Simulation summary

Calculations on Au1 Rb1 Se1 [Cmcm] (+4.5% equibiaxial strain in (001)) with PBEsol yield a lattice parameter a of 7.066 Å, a unit cell dimension b of 8.734 Å, a lattice parameter c of 6.577 Å, a calculated density of 5.914 g/cm3, an avg. NN distance rNN of 2.786 Å and a minimum first-shell coordination distance d_min of Rb of 3.511 Å. As measured, Au1 Rb1 Se1 (Cmcm) has a = 6.782, b = 8.332, c = 6.744 Å (diffraction, on the paper's own axes). With PET-MAD-S 1.6 (machine-learned potential), we obtain for Si8 Ta1 W3 [C2/m] (under uniaxial strain of +3% in the [100] direction, other dimensions fixed) an E(ε) − E(0) of 16.04 meV per atom and a uniaxial normal stress (compression negative) of 12.39 GPa. With RPBE, we obtain for As1 S9 Sb2 Tl9 [P3m1] (biaxially strained by +3% in the (112̄0) plane, cell otherwise fixed) (remark: doubtful) an electron effective mass m* of 0.47 m₀. Calculations on a sheet of W2Se3S with r2SCAN (remark: doubtful) yield an E_vac − E_CBM of 3.89 eV.